We ran r2SCAN+D3(BJ) on a sheet of Sn2PtS4Se2 (Cm) (1 layer) and found that its E_form is -0.5 eV atom⁻¹. We ran MS-PBEl on SnZnS₂ (Cm) (remark: doubtful: it includes the strain energy of another functional's geometry) and found that its E_form is -0.4 eV atom⁻¹. When ordered InAs₀.₂₅P₀.₁₂₅Sb₀.₆₂₅ (Cm) is calculated with r²SCAN, the E_form is -0.3 eV atom⁻¹. When a sheet of SnPt2S2Se4 (C2/m) (1 layer) is calculated with rVV10, the E_form is -0.3 eV atom⁻¹. When Ca4Ir4Ga2SiGe (I4mm) is calculated with MACE-MPA-0 (machine-learned potential), the E_form is -0.7 eV atom⁻¹. When AgGaSeSO8 (Cm) is calculated with HSE, the E_form is -1.1 eV atom⁻¹. When Cs₂GeF₂Cl₄ (I4/mmm) is calculated with HSE, the E_form is -1.9 eV atom⁻¹. We ran PET-OMat-S (machine-learned potential) on ordered Ba₀.₅Ca₀.₅ (P4/nmm) (remark: doubtful: it relaxed to a cell whose proportions differ from the given one's by over 8%) and found that its E_form is 0.0 eV atom⁻¹. We ran LDA on ordered W₀.₂₅Mo₀.₇₅P₁.₅As₀.₅ (Cm) (remark: doubtful: it includes the strain energy of another functional's geometry) and found that its E_form is -0.5 eV atom⁻¹. We ran rVV10 on a two-dimensional crystal of Hf₂ZrS₃Se₃ (P31m) (1-layer-thick film) and found that its E_form is -1.4 eV atom⁻¹. When ordered In₀.₅Al₀.₅As₀.₆₂₅Sb₀.₃₇₅ (Cm) is calculated with LAK (remark: doubtful: it includes the strain energy of another functional's geometry), the E_form is -0.4 eV atom⁻¹. When Lu₄Zr₃O₁₂ (P1) is calculated with r²SCAN, the E_form is -3.8 eV atom⁻¹. We ran LDA on CaSi2O5 (P-1) (remark: doubtful: it includes the strain energy of another functional's geometry) and found that its E_form is -3.3 eV atom⁻¹. When CaSi2O5 (P-1) is measured, the formation enthalpy is -2483 kJ/mol (by high-temperature oxide melt calorimetry). When ordered Ba₀.₂₅Ca₀.₇₅MgPH (I4mm) is calculated with GGA-PBEsol, the E_form is -0.8 eV atom⁻¹. We ran HSE on Na₂LiSc₆Nb₃N₁₂ (Fmm2) and found that its E_form is -1.5 eV atom⁻¹. We ran MACE-MPA-0 (machine-learned potential) on Cu₂Al (Cmcm) and found that its E_form is -0.2 eV atom⁻¹. In experiments on Cu2Al (γ), the formation enthalpy is -68.9 kJ/mol. We ran PET-OMAD-S (machine-learned potential) on Pd₃AgCu₂ (P3̄m1) and found that its E_form is -0.1 eV atom⁻¹. When Mg₆S₅Se (C2/m) is calculated with r2SCAN+D3(BJ) (remark: doubtful: it includes the strain energy of another functional's geometry), the E_form is -1.7 eV atom⁻¹. We ran GGA-PBEsol on Mg₃Tl₄Al₂ (C2/m) and found that its E_form is 0.1 eV atom⁻¹. When W3Mo3Al2 (R32) is calculated with HSE (remark: doubtful: it includes the strain energy of another functional's geometry), the E_form is -0.2 eV atom⁻¹. We ran OFR2 on ordered AlP₀.₆Sb₀.₄ (Imm2) (remark: doubtful: it includes the strain energy of another functional's geometry) and found that its E_form is -0.4 eV atom⁻¹. When Cs₂GeI₄ (I4/mmm) is calculated with r²SCAN, the E_form is -1.3 eV atom⁻¹. We ran BEEF-vdW on L12 Ni3Ge (Pm-3m) (remark: doubtful: it includes the strain energy of another functional's geometry) and found that its E_form is -0.3 eV atom⁻¹. As measured, Ni3Ge (Pm-3m) has a formation enthalpy of -117 kJ/mol. When ordered CoSbTe₀.₅S₀.₅ (P2₁) is calculated with r²SCAN, the E_form is -0.2 eV atom⁻¹. When Rb₂NbO₃F (I4mm) is calculated with SevenNet-0 (machine-learned potential), the E_form is -2.5 eV atom⁻¹. When Ge₂SbSe₃ (P2₁/m) is calculated with r2SCAN+rVV10, the E_form is -0.1 eV atom⁻¹. We ran r²SCAN on ordered LiGaSTe₀.₂₅Se₀.₇₅ (P1) and found that its E_form is -1.1 eV atom⁻¹. When InBNP (Cm) is calculated with OFR2 (remark: doubtful: it includes the strain energy of another functional's geometry), the E_form is 0.1 eV atom⁻¹. We ran HSE on IrGeP (Pmn21) and found that its E_form is -0.6 eV atom⁻¹. We ran LDA on MnIr3 (Pm-3m) (remark: doubtful: it includes the strain energy of another functional's geometry) and found that its E_form is -0.1 eV atom⁻¹. When Ba2AuN (R-3m) is calculated with MACE-MPA-0+D3(BJ) (machine-learned potential), the E_form is -0.6 eV atom⁻¹. When H4Hg2N2BrCl (Pmm2) is calculated with SG4 (remark: doubtful: it includes the strain energy of another functional's geometry), the E_form is -0.3 eV atom⁻¹.